Within r2SCAN, Li3MgNi4O8 [P2/m] (remark: the magnetic order is undecided) is found to have a largest atomic moment of 1.57 μB, a magnetisation of 0.42 T, a size of the spin polarisation at Fermi level of 100 % and a lead of parallel spins over the best other order of 0.0 meV per magnetic atom.
Within r²SCAN+D4, P3O4F5 [Cmc21] is found to have a net moment of 0.00 μB per atom.
CaHfO₂(OH)₂ [Fdd2, No. 43] was studied in r²SCAN+rVV10, where its shear modulus equals 68 GPa and its Young's modulus equals 173 GPa.
AgZr₂Se₄ [P3̄m1, No. 164] was studied in r²SCAN+D4, where its density equals 5.59 g/cm³ and its states at Fermi level equals 0.42 per eV per atom.
MnSnBr₄ [P2₁2₁2, No. 18] was studied in r²SCAN+U+rVV10, where its largest altermagnetic splitting equals 0.15 eV, its mean altermagnetic splitting equals 0.037 eV and its lead of the best altermagnetic order over the best other equals 0.5 meV per magnetic atom.
Within r²SCAN+rVV10, MnRhP [P4/nmm] is found to have an energy of formation of -0.63 eV per atom.
MgTi₃C₂ [P6₃/mmc, No. 194] was studied in r2SCAN, where its volume equals 13.7 Å³ per atom.
In experiments on AgGaS2 (I-42d), the density is 4.7 g/cm³ (chalcopyrite, 298 K). Within PBE, chalcopyrite silver thiogallate [I4̄2d, No. 122] is found to have a density of 4.53 g/cm³, an energy above competing phases of -73 meV/atom and a cohesive energy of 3.34 eV/atom.
Rb₃As₂Br₉ [P3̄m1, No. 164] was studied in r²SCAN+rVV10, where its energy of formation equals -1.18 eV per atom.
Within r²SCAN+rVV10, CsAgCrF₆ [Imma, No. 74] is found to have an energy of formation of -2.59 eV per atom.
Measurements on GdBiO3 (fluorite-type cubic, Fm-3m) find a band gap of 2.25 eV (powder, UV-Vis diffuse reflectance). Within HSE06, GdBiO₃ [R3̄, No. 148] is found to have a calculated least direct gap of 3.89 eV.
Within r²SCAN+U, TlMnWCl₆ [P6̄, No. 174] is found to have a density of 4.24 g/cm³ and an energy above competing phases of 70 meV/atom.
CsScTi₂O₆ [C2/m, No. 12] was studied in r²SCAN+rVV10, where its volume equals 14.9 Å³ per atom.
CaFeO2Br [P4mm] was studied in r²SCAN linear response, where its magnon bandwidth by linear response equals 123 meV, its Curie-Weiss temperature by linear response equals -1003 K and its magnon speed by linear response equals 50.1 km/s.
CrCoBe₄ [F4̄3m, No. 216] was studied in r2SCAN, where its bulk modulus equals 164 GPa.
KMoF4 [C2/c] was studied in HSE06, where its net moment equals 0.00 μB per atom.
Within r²SCAN+U, CoAs₂O₇ [C2, No. 5] is found to have a largest atomic moment of 0.95 μB, a magnetisation of 0.00 T and a lead of parallel spins over the best other order of -3 meV per magnetic atom.
Rb2NaMnCl6 [P21/c] was studied in r²SCAN+U, where its density equals 2.86 g/cm³ and its energy above competing phases equals 15 meV/atom.
Au12S5Br2 [I-42m] was studied in r²SCAN+rVV10, where its net moment equals 0.00 μB per atom.
Within PBE, Ti₃Mo₂Al₃ [Pn3̄m, No. 224] is found to have a volume of 15.8 Å³ per atom.
Within r2SCAN, RbCuMn₃S₄ [P2/m, No. 10] is found to have a density of 3.26 g/cm³, a cohesive energy of 3.89 eV/atom and a states at Fermi level of 0.606 per eV per atom.
Within r²SCAN+rVV10, Rb₂AgAsSe₄ [I4̄2m, No. 121] is found to have a density of 4.80 g/cm³, an energy above competing phases of 29 meV/atom and a cohesive energy of 3.01 eV/atom.
HfVAs [Pnma, No. 62] was studied in r2SCAN, where its calculated band gap equals 0.00 eV.
Fe₂GeN₃ [Cmc2₁, No. 36] was studied in r2SCAN, where its volume equals 11.3 Å³ per atom.
Within r2SCAN, Ce₃Cr₂N₆ [I4/mmm, No. 139] is found to have an energy of formation of -1.34 eV per atom.
Within r²SCAN+rVV10, BaBiAlS₄ [P2₁/c, No. 14] is found to have a volume of 25.9 Å³ per atom.
Measurements on BaBiO2Cl (Cmcm) find a band gap of 3.71 eV (powder, UV-vis diffuse reflectance). BaBiO₂Cl [Cmcm, No. 63] was studied in HSE06, where its calculated least direct gap equals 4.36 eV, its calculated band gap with spin-orbit coupling equals 4.06 eV, its density equals 6.18 g/cm³ and its energy above competing phases equals -51 meV/atom.
In the lab, LuPd2Sn (Fm-3m) shows a volume of 18.34 Å³/atom (diffraction). Within r2SCAN, Heusler LuPd₂Sn is found to have a volume of 18.5 Å³ per atom.
Experimentally, SiC (F-43m) has a refractive index of 2.65 (cubic, at 589 nm). Experimentally, SiC (α (4H or 6H)) has a size of the birefringence of 0.043 (single crystal, at 589 nm). Within HSE06, on the structure from r²SCAN, of the electrons alone, at long wavelengths, 3C-silicon carbide is found to have a refractive index in HSE06 of 2.527 and a birefringence in HSE06 of 0.000.
LaSc3 [P63/mmc] was studied in PBE, where its energy of formation equals 0.07 eV per atom.
Within r2SCAN, Co₈Pt [I4/mmm, No. 139] is found to have a density of 10.74 g/cm³, an energy above competing phases of 35 meV/atom, a cohesive energy of 4.85 eV/atom and a states at Fermi level of 0.71 per eV per atom.
Within PBE, BVO [R3, No. 146] is found to have an energy of formation of -1.83 eV per atom.